DFT (PBEsol) run on SnSbO₂I in I4mm finished: lowest q = 0 optical phonon frequency ν_opt (minus sign if imaginary) = 59.18 cm-1, direction-averaged optical dielectric constant = 9.229, directionally averaged long-wavelength refractive index = 3.038
DFT (PBEsol) run on Zn₃Ga₃SbAs₂S₃ in Cm finished: average electron effective mass = 0.10 mₑ
r2SCAN meta-GGA run on SrAg₆F₈ in R3̄, +3% uniaxial strain along [1-100], other dimensions held finished: calculated E_g^dir = 1.214 eV
r2SCAN meta-GGA run on Rh2CuTi3 in Cmmm finished: cell volume per atom = 15 Å³/atom
HSE06 hybrid DFT run on orthorhombic silver aluminum oxide, -2.4% biaxial strain in the (001) plane finished: calculated band-gap energy = 2.5 eV [experimental value: unstrained AgAlO2 (Pna21): band gap 2.95 eV (powder)]
GAM run on CsK₂BiF₆ in R3, at 6 GPa finished: cell volume per atom = 19 Å³/atom
TPSS run on ordered Sn₀.₅Si₃.₅Ge₃C in Imm2 (remark: doubtful: it includes the strain energy of another functional's geometry) finished: ΔE_f = 0.3 eV per atom
PET-OMAD-S (machine-learned potential) run on WTi4 in C2/m finished: lowest q = 0 optical phonon frequency ν_opt (minus sign if imaginary) = 106.4 cm-1
PET-MAD-S 1.6 (machine-learned potential) run on lithium hexafluoroniobate in C2/m (remark: without LO-TO splitting) finished: highest phonon wavenumber at q = 0 (without LO–TO splitting) = 680 cm-1
DFT (PBEsol) run on rutile-type iridium dioxide finished: basal-plane ρ_e-ph at 300 K = 6.901 μΩ·cm, phonon contribution to the c-axis resistivity at 300 K = 11.12 μΩ·cm, e-ph coupling constant = 0.155, electron mean free path at 300 K = 16.45 nm [experimental value: resistivity 28 μΩ cm (rutile, single crystal, in the basal plane, 300 K, resistivity), resistivity 49 μΩ cm (rutile, single crystal, along c, 300 K, resistivity)]
r2SCAN meta-GGA run on Ag₂LuGaSe₄ in I4̄ (remark: without LO-TO splitting) finished: highest phonon wavenumber at q = 0 (without LO–TO splitting) = 236 cm-1
DFT (PBEsol) run on Y₆Zn₄GaSn in C2/m finished: Debye temperature from elastic constants = 293.5 K
DFT (PBEsol) run on SrInAlGe2 in P3m1 finished: incompressibility = 52 GPa
DFT (PBEsol) run on Al₂NiSi in P6₃/mmc finished: electronic density of states near the Fermi level (within about 0.2 eV) = 0.482 states/eV per atom
DFT (PBEsol) run on Au₂CuIn₂Sn in R3m finished: lattice constant a = 4.465 Å, c lattice constant = 22.48 Å, mass density = 10.34 g/cm3, nearest-neighbor distance averaged over all atoms = 2.706 Å
DFT (PBEsol) run on Rb₂GeF₄Br₂ in I4/mmm finished: C13 = 10.26 GPa, C33 = 21.55 GPa, C44 = 3.10 GPa, Poisson's ratio (Voigt–Reuss–Hill average) = 0.355, v_L (polycrystal) = 2.474 km s⁻¹, transverse acoustic velocity v_T in polycrystalline form = 1.174 km s⁻¹
vdW-DF2 run on PbHg₂SeTe₂ in P3m1 finished: ΔE_f = -0.1 eV per atom
DFT-LDA run on WMo2 in P4/mmm finished: cell volume per atom = 15 Å³/atom
r2SCAN meta-GGA run on ordered K₀.₅Rb₀.₅TlO in Cm finished: mass density = 6.330 g/cm3, nearest-neighbor distance averaged over all atoms = 2.470 Å, lattice constant a = 13.36 Å, b lattice parameter = 3.657 Å, c lattice constant = 6.337 Å, angle between the a and c axes of the conventional cell = 106.7 °
HSE06 hybrid DFT run on MgCd2S3 in Immm finished: calculated band-gap energy = 1.6 eV
DFT (PBEsol) run on Ge₅C in P2₁ finished: cell volume per atom = 17 Å³/atom
r2SCAN meta-GGA run on K₂H₂I₃Br in P3m1 finished: hole conductivity effective mass (directional harmonic mean) = 1.298 mₑ, ω_max(Γ) of the simulation cell = 1359 cm-1, excess enthalpy over a mechanical mixture of P63/mmc KHBr₂ and P63/mmc KHI₂ = 1.751 meV per atom
r2SCAN meta-GGA run on ordered Mg₀.₅Zn₀.₅Se₀.₅Te₀.₅ in R3m, +1.6% biaxial strain in the (0001) plane finished: cell volume per atom = 28 Å³/atom
DFT (PBEsol) run on AlPd₃ in Pm3̄m (remark: without LO-TO splitting) finished: highest phonon wavenumber at q = 0 (without LO–TO splitting) = 240 cm-1